Calculated properties

DFT (PBEsol) gives ZrSnSi2O8 (P1) (remark: doubtful: it includes the strain energy of another functional's geometry) a ΔH$_{mix}$ relative to SnSiO$_4$ (P21) and ZrSiO$_4$ (P21) of 37.13 meV per atom.
DFT (PBEsol) gives Se replacing P (Se$_{\mathrm{P}}$) in Al$_3$PSb$_2$ (I$\bar{4}$m2) (1 in every 5 substituted) an a-axis lattice constant of 4.243 angstrom, a c lattice constant of 17.57 angstrom, a mean dopant–neighbour distance over the 4 closest atoms of 2.612 angstrom and a relative change in mean atomic volume of 1.109 %.
MS2 predicts that a neutral native H interstitial (H$_{\mathrm{i}}$) in tetragonal potassium hydrogen fluoride (pure-element reservoirs, 32-atom supercell) (remark: doubtful: it includes the strain energy of another functional's geometry) has a formation energy E$_f$ of 4.7 eV.
DFT (PBE) gives As substituting for C in C (Fd-3m) (1 in 54) an a-axis lattice constant of 3.621 angstrom, a mean dopant–neighbour distance over the 4 closest atoms of 1.786 angstrom and a relative change in mean atomic volume of 4.048 %.
PET-OMat-S (machine-learned potential) predicts that Ru replacing Ir (Ru$_{\mathrm{Ir}}$) in TaIrSi (Pnma) (1 in every 8 substituted) has an energy of substitution of 0.4 eV.
DFT (PBEsol) gives Cl replacing O (Cl$_{\mathrm{O}}$) (site 6 of 6) in CaZnO$_2$ (P3m1) (doped with 4.17% chlorine) (remark: doubtful: the moment doesn't fit the electron count, so bands are partly filled on this k-mesh) a total spin moment m$_s$ of the cell of 0.555 μ_B and a highest spin magnetic moment among all atomic sites of 0.020 μ_B.
HSE06 hybrid DFT predicts that HfTiO$_4$ (hafnium titanate) (P$\bar{4}$2$_1$m) has a calculated lowest direct bandgap of 3.943 eV.
DFT (PBEsol) gives a neutral Mg monovacancy (V$_{\mathrm{Mg}}$) in MgZn$_2$S$_2$Se (P3m1) (pure-element reservoirs, 24-atom supercell) a formation energy E$_f$ of 5.3 eV.
r2SCAN meta-GGA predicts that Ta substituting for Ir (site 1 of 2) in RuIr3O8 (Cmmm) (1 in 6) (remark: doubtful) has an energy of substitution of -6.5 eV.
DFT (PBE) gives a neutral native O interstitial (O$_{\mathrm{i}}$) in SnSiO$_4$ (Cmmm) (24-atom simulation cell) a maximum host-atom displacement Δr$_{max}$ of 0.712 angstrom.
RPBE gives a (11-20) film of ScInN2 (about 7 Å thick) a calculated bandgap energy of 1.3 eV.
HSE06 hybrid DFT predicts that S replacing Cl (S$_{\mathrm{Cl}}$) in K$_2$PdCl$_6$ (potassium hexachloropalladate) (Fm$\bar{3}$m) (doped with 4.17% sulfur) has a calculated HOMO-LUMO energy gap ΔE$_{HL}$ of 1.190 eV, a total spin moment m$_s$ of the cell of 1 μ_B and a highest spin magnetic moment among all atomic sites of 0.542 μ_B.
r2SCAN meta-GGA gives As replacing Sn (As$_{\mathrm{Sn}}$) (3-fold site) in Ge$_2$Si$_3$C$_3$Sn$_2$ (R3m) (1 in every 8 substituted) a near-Fermi-level density of states (DOS, window half-width ≈ 0.4 eV) of 0.124 states/eV per atom.
HSE06@PBE gives chalcopyrite zinc silicon diphosphide(1 1 0) (I$\bar{4}$2d) (slab thickness = 17.2 Å) a calculated lowest direct bandgap of 1.847 eV. Experiment gives bulk ZnSiP2 (I-42d) a smallest direct gap of 2.96 eV (300 K, electroreflectance).
DFT (PBEsol) predicts that PbSbAsO$_6$ (P312) (remark: doubtful: it includes the strain energy of another functional's geometry) has a formation energy from the elements of -1.4 eV per atom.
DFT (PBE) gives the (11-20) surface of CoCu (P-6m2) (6.1 Å film) (remark: doubtful: it includes the strain energy of another functional's geometry) an E$_{surf}$ of 2.4 J/m².
SevenNet-l3i5 (machine-learned potential) predicts that a neutral O vacancy (site 1 of 3) in GeSi2O6 (C2) (36-atom cell, from the pure elements) has a formation energy E$_f$ of 4.3 eV.
DFT (PBEsol) gives a neutral Co-on-Mg antisite (Co$_{\mathrm{Mg}}$) (next to 4 Co and 8 Ni) in Mg$_2$Co$_3$Ni$_3$C$_2$ (P$\bar{4}$m2) (40-atom simulation cell) a near-Fermi-level density of states (DOS, window half-width ≈ 0.4 eV) of 0.816 states/eV per atom, an electron spin polarization in an energy window around E$_F$ of -13.50 %, a total spin moment m$_s$ of the cell of 3.677 μ_B and a highest spin magnetic moment among all atomic sites of 2.080 μ_B.
PBE+D3(BJ) gives P replacing S (P$_{\mathrm{S}}$) (next to 3 Mo) in TaMoS$_4$ (P$\bar{6}$m2) (1 in every 16 substituted) an energy of substitution of 1.8 eV.
r2SCAN+rVV10 gives Ge$_4$SOSeTe (Pm) a theoretical density of 5.006 g/cm3, an average nearest-neighbour interatomic distance of 2.322 angstrom, an a-axis lattice constant of 4.958 angstrom, a lattice constant b of 3.638 angstrom, a c lattice constant of 10.04 angstrom and a cell angle beta (conventional cell) of 93.18 deg.
HSE06 hybrid DFT predicts that a (110)-oriented film of CaTe (calcium monotelluride) (~9 Å thick, outermost Ca replaced by Cd) has a valence band maximum below the vacuum level of 5.8 eV.
r2SCAN meta-GGA predicts that KNaTe (Pnma) has a cell volume per atom of 34 Å^3/atom. In experiments on KNaTe (Pnma), the volume is 33.78 Å³/atom (diffraction).
r2SCAN meta-GGA gives NbSiAs(1 0 0) (P4/nmm) (slab thickness = 8.7 Å) a WF of 4.5 eV.
DFT (PBEsol) predicts that GeSi$_4$(0 0 1) (C2/m) (H-capped slab of thickness 8.3 Å) has a CBM depth below vacuum of 3.5 eV.
DFT (PBE) predicts that normal spinel dimagnesium titanate has a calculated largest spacing between adjacent energy levels near the Fermi level of 4.568 eV and a calculated HOMO-LUMO energy gap ΔE$_{HL}$ of 4.568 eV.
PET-MAD-S 1.6 (machine-learned potential) predicts that TaW (Pm-3m) has a Debye temperature from elastic wave velocities of 234.2 K.
DFT (PBEsol) predicts that a neutral Au-on-Y antisite in YAuPb (F-43m) (24-atom cell, from the pure elements) has a formation energy E$_f$ of 3.6 eV.
DFT (PBEsol) gives rock-salt rubidium fluoride (Fm$\bar{3}$m) a ⟨ε$_∞$⟩ of 2.143, an isotropically averaged refractive index n(λ → ∞) of 1.464 and a birefringence (n$_e$ − n$_o$) of 0.000. Experimentally, RbF (Fm-3m) has an electronic permittivity of 1.96 and a refractive index of 1.346 (at 10000 nm).
SevenNet-0 (machine-learned potential) gives a neutral Au monovacancy (V$_{\mathrm{Au}}$) in MnFeAuAl (F$\bar{4}$3m) (pure-element reservoirs, 32-atom supercell) a formation energy E$_f$ of 0.7 eV.
HSE06@PBE predicts that Ga$_5$AlP$_6$ (Pm) has a calculated bandgap energy of 2.3 eV.
HSE06 hybrid DFT gives Ba$_2$SrCaTi$_4$O$_{12}$ (I4/mmm) (remark: doubtful: it includes the strain energy of another functional's geometry) a ΔH$_{mix}$ relative to BaSrTi$_2$O$_6$ (P4/mmm) and BaCaTi$_2$O$_6$ (P4/mmm) of 1.034 meV per atom.
RPBE+D3 gives Cu$_2$InAlO$_4$(11$\bar{2}$0) (R$\bar{3}$m) (slab thickness = 6.1 Å) a CBM depth below vacuum of 4.0 eV.